DFT results

Task: estimate the MACE-MPA-0 (machine-learned potential) result for the (010) surface of orthorhombic PtSi (film thickness 9.1 Å).
Answer: surface energy σ 1.49 J/m^2

Task: estimate the DFT-PBE result for Fe2Ni4LiZnAl4 [Pm].
Answer: magnetization M 0.09 μB per atom

Q: What does PET-OMat-S (machine-learned potential) give for B3Fe4 [C2/c]?
A: The atomic volume is 8.6 A^3/atom.

Q: What does DFT (r2SCAN) give for the (010) surface of BiMg2 [Amm2] (film thickness 5.3 Å)?
A: The near-Fermi-level density of states (DOS, window half-width ≈ 0.2 eV) is 0.391 states/eV per atom.

Task: estimate the DFT (LDA) result for a neutral phosphorus monovacancy (V_P) (next to 2 B) in Al5B2P7 [Cm] (calculated in a cell of 28 atoms) (remark: doubtful).
Answer: net spin magnetic moment per cell 0.005 Bohr magnetons and largest on-site spin moment 0.001 Bohr magnetons

Q: What does revPBE give for the (110) surface of HoS [Fm-3m] (3.9 Å film) (remark: doubtful: it includes the strain energy of another functional's geometry)?
A: The surface energy σ is 0.16 J/m^2.

Task: estimate the MACE-MPA-0 (machine-learned potential) result for Hf3S2Se3Te3Zr [Cm] (remark: doubtful: it includes the strain energy of another functional's geometry).
Answer: ΔH_f -1.20 eV atom⁻¹

Q: What does DFT (r2SCAN) give for BiGe2Nb2Sb [P4mm]?
A: The near-Fermi-level density of states (DOS, window half-width ≈ 0.4 eV) is 0.256 states/eV per atom.

Q: What does HSE06@PBE give for the (0001) surface of AlGaO3 [R-3] (film thickness 8.8 Å)?
A: The computed E_gap is 5.52 eV.
In experiments on AlGaO3 (alloy, R-3c), the band gap is 6.45 eV (film, XPS energy-loss onset).

Q: What does DFT-PBE give for the (001) surface of α-Bi2Pd (film thickness 16.8 Å)?
A: The near-Fermi-level density of states (DOS, window half-width ≈ 0.2 eV) is 0.507 states/eV per atom.

Task: estimate the AM05 result for a neutral germanium monovacancy (V_Ge) (next to 2 S and 2 Te) in Ge4STe3 [Pm] (32-atom supercell, referenced to the pure elements) (remark: doubtful: it includes the strain energy of another functional's geometry).
Answer: formation energy -0.10 eV

Task: estimate the PBE0@PBE result for Pb3SnO4 [Pm].
Answer: computed E_g (direct) 3.012 eV

Q: What does DFT-PBE give for a tin substitutional on aluminum (Sn_Al) (next to 4 As) in Al3As2P [I-4m2] (1-in-15 replacement)?
A: The energy of substitution is 1.88 eV.

Q: What does DFT-PBEsol give for the (010) surface of InTe [C2/m] (film thickness 6.7 Å)?
A: The computed E_g (direct) is 0.310 eV.
Measurements on bulk InTe (I4/mcm) find a band gap of 0.22 eV (polycrystal, optical absorption).

Q: What does DFT-PBE give for AlRu3Sc2 [P-3m1]?
A: The v_L (polycrystal) is 5.691 km s⁻¹, the isotropic aggregate V_S is 2.892 km s⁻¹ and the elastic Debye temperature θ_D is 386.6 K.

Q: What does DFT-PBE give for the (110) surface of cubic Li2S (film thickness 10.1 Å)?
A: The surface energy σ is 0.51 J/m^2.

Task: estimate the r²SCAN+D4 result for a bismuth substitutional on cadmium (Bi_Cd) in CdCu2Se4Si [I-4] (1-in-4 replacement) (remark: doubtful: it includes the strain energy of another functional's geometry).
Answer: energy of substitution 2.79 eV

Q: What does DFT-PBE give for a zirconium substitutional on yttrium (Zr_Y) in Al2LaO6Y [R32] (1-in-4 replacement) (remark: doubtful)?
A: The largest on-site spin moment is 0.632 Bohr magnetons.

Task: estimate the DFT-PBE result for the (001) surface of cubic CZr (film thickness 11.8 Å).
Answer: avg. NN distance r_NN 2.309 Å, vertical distance between the film's topmost and bottommost nuclei 9.395 Å and smallest interatomic separation 2.251 Å

Q: What does PBE0@PBE give for the (010) surface of AlB2GaN4 [Cm] (film thickness 7.1 Å)?
A: The computed E_g (direct) is 4.116 eV.

Task: estimate the DFT-PBE result for the (11-20) surface of HfN4NbZr2 [P-6m2] (film thickness 4.6 Å).
Answer: computed E_gap 0.00 eV

Q: What does DFT-PBEsol give for Y2Ni2Ge [Immm]?
A: The computed E_gap is 0.00 eV.

Q: What does WC give for a neutral lithium self-interstitial (Li_i) in Ge2LiN3 [Cmc21] (36-atom supercell, referenced to the pure elements) (remark: doubtful: it includes the strain energy of another functional's geometry)?
A: The formation energy is 2.08 eV.

Q: What does PBE+D3(BJ) give for an antimony substitutional on germanium (Sb_Ge) (next to 1 C) in CGe2Si [P3m1] (1-in-18 replacement) (remark: doubtful: it includes the strain energy of another functional's geometry)?
A: The energy of substitution is 1.51 eV.